Formula	Symmetry	Case	Functional	Result	observed
Ba₃SrO₄	No. 221	-	r²SCAN+rVV10	V/N 20.1 Å^3/atom	-
CuCoNi2Al4	Pmmm	-	GGA-PBE	density of electronic states g(E) within roughly 0.2 eV on either side of the Fermi level 0.463 states/eV per atom	-
MgZn₅O₆	No. 156	biaxially strained by +3% in the (101̄0) plane, cell otherwise fixed	GGA-PBEsol	energy difference ΔE with respect to the unstrained lattice 18.83 meV per atom; ⟨σ_∥⟩ (tension positive) 8.251 GPa	-
GeHfO4	Cmmm	-	SevenNet-0 (machine-learned potential)	V/N 11.2 Å^3/atom	GeHfO4 (I41/a): volume = 10.34 Å³/atom (diffraction)
ScCu2InO4	P2/m	-	PBE+U	electron effective mass m* 0.58 m0	-
CaSrZr₂O₆	No. 123	external pressure of 20 GPa	GGA-PBEsol	V/N 12.7 Å^3/atom	-
antiperovskite MnFe₃N	-	under uniaxial strain of -3% in the [110] direction, other dimensions fixed	revPBE	total magnetic moment per atom 1.69 μ_B/atom	-
RuIr₂	No. 164	-	GGA-PBE	V/N 14.2 Å^3/atom	-